monoclinic Be2B2O5 (Cm), temperature: 300 / Boltzmann equation in r2SCAN / directionally averaged lattice contribution to the thermal conductivity at 300 K (DFT, r2SCAN): 106.0 W/m-K / smallest principal value of the lattice thermal conductivity tensor at 300 K from the Boltzmann transport equation with r²SCAN: 61.19 W/m-K / ratio of κ_L in the most conductive direction to that in the least conductive at 300 K (Boltzmann transport, r²SCAN): 2.91 / mean fractional phonon linewidth at T = 300 K from r²SCAN Boltzmann transport calculations: 0.30 % / off-diagonal fraction κ_OD/κ_L at 300 K (BTE, r2SCAN): 0.00 %
orthorhombic SnRuMn(001) surface (Cmcm) / r2SCAN / γ_surf: 1.35 J m⁻²
RbScO2 (P63/mmc) / r2SCAN / volume: 14.6 A^3/atom; vs expt.: volume = 14.63 Å³/atom (diffraction)
Ta2Hg2O7 pyrochlore(211) surface / r2SCAN / VBM depth below vacuum: 7.51 eV